First-principles data

r2SCAN predicts that RbSb (space group No. 19) has an enthalpy of formation of -0.6 eV/atom. Experimentally, it has a formation enthalpy of -100 kJ/mol (298.15 K, National Bureau of Standards selected value).
r2SCAN+rVV10 predicts that IrTaTe4 (space group No. 12) has an enthalpy of formation of -0.4 eV/atom.